DFT results

According to PET-OMAD-S (machine-learned potential), BeLa₃PS₄ (No. 215) has an average volume per atom of 24.9 Å^3/atom.

At the DFT-PBE level, ordered Mg₀.₅Zn₀.₅O (No. 156) (ordering with P3m1 symmetry, 17% of pairs unlike) shows an average volume per atom of 12.3 Å^3/atom.

At the DFT-PBEsol level, Cd₆Se₅Te (No. 146) (+2% uniaxial strain parallel to [0001]) shows an average volume per atom of 29.4 Å^3/atom.

According to PET-OMAD-S (machine-learned potential), Sc2SeTe2 (P-6m2) (-1% biaxial strain in the (0001) plane) has an average volume per atom of 28.9 Å^3/atom.

According to DFT-PBE, NbVW₂ (No. 10) (+2.4% uniaxial strain parallel to [010]) has an average volume per atom of 16.0 Å^3/atom.

According to DFT-PBE, Sn5S4Se (Immm) has an average volume per atom of 25.6 Å^3/atom.

At the r²SCAN+D3(BJ)-ATM level, ordered Sn₀.₅Si₀.₅O₂ (No. 65) shows an average volume per atom of 9.8 Å^3/atom.

According to DFT-PBEsol, PbSi₂C₂Sn (No. 44) (at a pressure of 3 GPa) has an average volume per atom of 17.1 Å^3/atom.

At the DFT-PBE level, double perovskite Ca₂TiSiO₆ shows an average volume per atom of 10.5 Å^3/atom. Experiment gives it a volume of 10.17 Å³/atom (diffraction).

At the DFT-PBE level, Ca₂TiNbSe₆ (No. 164) shows an average volume per atom of 25.2 Å^3/atom.

At the MACE-MPA-0 (machine-learned potential) level, Sr2HfPbO6 (I4/m) shows an average volume per atom of 14.5 Å^3/atom.

At the DFT-PBEsol level, klockmannite copper(II) selenide (No. 194) shows an average volume per atom of 19.4 Å^3/atom. In experiments on CuSe (P63/mmc), the volume is 19.31 Å³/atom (diffraction).

According to EAM (force field), PtNiAgCu5 (Pmm2) (+0.75% uniaxial strain along [001]) has an average volume per atom of 12.6 Å^3/atom.

According to DFT-PBE, half-Heusler TbNiSb has an average volume per atom of 21.7 Å^3/atom. When TbNiSb (F-43m) is measured, the volume is 21.11 Å³/atom (diffraction).

At the PET-MAD-S 1.6 (machine-learned potential) level, BGaAlP₃ (No. 44) shows an average volume per atom of 17.2 Å^3/atom.

According to PET-OMat-S (machine-learned potential), NbMo₃N₄ (No. 187) has an average volume per atom of 10.3 Å^3/atom.

At the DFT-PBE level, In2Mn2N3Cl3 (P-6m2) shows an average volume per atom of 17.1 Å^3/atom.

At the PBE+D3(BJ) level, ordered W₀.₅Mo₀.₅Se₂ (No. 51) (biaxial ε∥ = -0.5%, (001) plane) shows an average volume per atom of 19.6 Å^3/atom.

At the DFT-PBEsol level, manganese sulfide (MnS) (No. 36) (+1% uniaxial strain parallel to [001]) shows an average volume per atom of 19.4 Å^3/atom. In the lab, unstrained MnS (F-43m) shows a volume of 21.95 Å³/atom (diffraction).

According to DFT-PBEsol, YGaAlN₃ (No. 38) has an average volume per atom of 11.5 Å^3/atom.

According to DFT-PBE, KPd₂O₃ (No. 166) (biaxial ε∥ = -1%, (0001) plane) has an average volume per atom of 17.1 Å^3/atom. When unstrained KPd2O3 (R-3m) is measured, the volume is 16.66 Å³/atom (293 K, diffraction).

At the MEAM (force field) level, CoFe (No. 35) (biaxial ε∥ = +1.5%, (010) plane) shows an average volume per atom of 11.6 Å^3/atom. In experiments on unstrained CoFe (Pm-3m), the volume is 11.66 Å³/atom (diffraction).

At the rSCAN level, NbTiN2 (P-6m2) shows an average volume per atom of 10.1 Å^3/atom.

According to DFT-PBEsol, WTiO4 (Cmmm) has an average volume per atom of 10.7 Å^3/atom.

At the DFT-PBE level, lead zirconate (PbZrO₃) (No. 62) shows an average volume per atom of 14.4 Å^3/atom. In the lab, PbZrO3 (Pbam) shows a volume of 14.25 Å³/atom (300 K, diffraction).

According to SevenNet-0 (machine-learned potential), Ba₃Mg₂ZnB₃O₉F₃ (No. 146) has an average volume per atom of 14.1 Å^3/atom.

According to DFT-PBEsol, Ta₃Co₃Ge₂Si (No. 174) has an average volume per atom of 13.5 Å^3/atom.

According to DFT (LDA), Ba₂IrO₄ (No. 139) (+3% uniaxial strain parallel to [100]) has an average volume per atom of 14.7 Å^3/atom.

At the SevenNet-0 (machine-learned potential) level, Sc₆InN₇ (No. 166) shows an average volume per atom of 11.7 Å^3/atom.

According to rev-vdW-DF2, NbSbBr (No. 156) has an average volume per atom of 24.7 Å^3/atom.

According to DFT-PBEsol, AlNbC₂ (No. 156) has an average volume per atom of 11.8 Å^3/atom.

At the SevenNet-l3i5 (machine-learned potential) level, Li₈GeO₆ (No. 148) shows an average volume per atom of 8.4 Å^3/atom. Measurements on Li8GeO6 (P63cm) find a volume of 9.37 Å³/atom (diffraction).